We ran HSE06 on orthorhombic ordered SnS$_{0.2}$Te$_{0.8}$ [Imm2, No. 44] ((100) plane strained biaxially by +3%, remaining dimensions unchanged) and found that its theoretical E$_g$^dir is 0.678 eV. We ran HSE06 on rhombohedral Cd$_7$Se$_6$Te [R3m, No. 160] and found that its theoretical E$_g$^dir is 0.842 eV. We ran HSE12 on LiSn2Cl5 [P1] (+2% biaxial strain in the (001) plane) and found that its theoretical E$_g$^dir is 3.624 eV. We ran HSE06+D3 on SnGe2SSe5 [Cm] and found that its theoretical E$_g$^dir is 1.376 eV. When hexagonal zinc cyanamide [P6$_3$/mmc, No. 194] is calculated with HSE06, the theoretical E$_g$^dir is 3.182 eV. When rhombohedral boron subarsenide [R$\bar{3}$m, No. 166] is calculated with LDA, the theoretical E$_g$^dir is 2.717 eV. Measurements on B6As (R-3m) find a smallest direct gap of 3.46 eV (film, room-temperature spectroscopic ellipsometry). We ran GLLB-SC on β-acetonitrile (C2H3N) [Cmc21] and found that its theoretical E$_g$^dir is 10.13 eV. We ran HISS on monoclinic C$_5$FeO$_5$ [C2/c, No. 15] ((001) biaxial strain, ε = +2%) and found that its theoretical E$_g$^dir is 5.475 eV. When monoclinic SnCd$_4$S$_3$Se$_2$ [C2/m, No. 12] is calculated with HSE06, the theoretical E$_g$^dir is 1.772 eV. We ran PBEsol on perovskite MgGeO3 [Pnma] and found that its theoretical E$_g$^dir is 3.108 eV. In the lab, MgGeO3 (Pbca) shows an optical gap of 5.68 eV (polycrystal, 295 K, diffuse reflectance). When Ga4Al3Sb3As4 [Imm2] is calculated with r²SCAN, the theoretical E$_g$^dir is 0.690 eV. We ran HSE06 on monoclinic Cu$_2$SiS$_3$ [Cc, No. 9] ((001) biaxial strain, ε = -1.5%) and found that its theoretical E$_g$^dir is 2.487 eV, its hole effective mass (harmonic mean over directions) is 0.706 m₀, its strain energy is 4.087 meV atom⁻¹ and its mean biaxial stress (tension positive) is -2.478 GPa. Measurements on unstrained Cu2SiS3 (Cc) find a band gap of 2.56 eV (powder). We ran PBE0 on zinc-blende CdS [F-43m] (+3% uniaxial strain along [110]) and found that its theoretical E$_g$^dir is 2.536 eV. In experiments on unstrained CdS (sphalerite, F-43m), the band gap is 2.42 eV (298 K). We ran HSE06 on Pb4SSe2Te [F222] (+1.5% biaxial strain in the (110) plane) and found that its theoretical E$_g$^dir is 0.549 eV, its strain energy is 3.854 meV atom⁻¹ and its mean biaxial stress (tension positive) is 1.346 GPa. When Sb4SeO7 [P-1] is calculated with rev-vdW-DF2 (remark: doubtful: the gap is so narrow that the bands may be crossed or inverted), the theoretical E$_g$^dir is 0.411 eV. We ran GW (G0W0@PBE) on monoclinic GeAsS$_3$ [C2/m, No. 12] (keeping the SiAsS$_3$ lattice) and found that its theoretical E$_g$^dir is 2.384 eV and its median of the energy distribution of optical transitions is 4.929 eV. When monoclinic PbHf$_2$ZrO$_7$ [P2$_1$/m, No. 11] is calculated with r2SCAN+rVV10, the theoretical E$_g$^dir is 3.806 eV. When Ca2Pb [Pnma] is calculated with r²SCAN, the theoretical E$_g$^dir is 0.309 eV. In experiments on it, the band gap is 0.46 eV (temperature dependence of resistivity). We ran r²SCAN on Mg2NbN3 [C2/c] and found that its theoretical E$_g$^dir is 2.338 eV. When AlAsSSe3 [P1] (+1.6% uniaxial strain along [010], other dimensions held) is calculated with r²SCAN, the theoretical E$_g$^dir is 1.406 eV. When monoclinic Hf$_2$SnSe$_6$ [C2/m, No. 12] (shear strain of +1.8% between the [010] and [100] directions) is calculated with B3PW91, the theoretical E$_g$^dir is 1.779 eV. We ran DSH on cubic Fr$_2$NiF$_6$ [Fm$\bar{3}$m, No. 225] and found that its theoretical E$_g$^dir is 8.193 eV. When β-lead(II) oxide ((100) biaxial strain, ε = +1.2%) is calculated with rev-vdW-DF2, the theoretical E$_g$^dir is 2.211 eV. As measured, unstrained PbO (P4/nmm) has a smallest direct gap of 2.84 eV (300 K, optical absorption). We ran DD-r2SCANH on tetragonal BeCd$_4$Se$_5$ [I$\bar{4}$, No. 82] and found that its theoretical E$_g$^dir is 2.165 eV.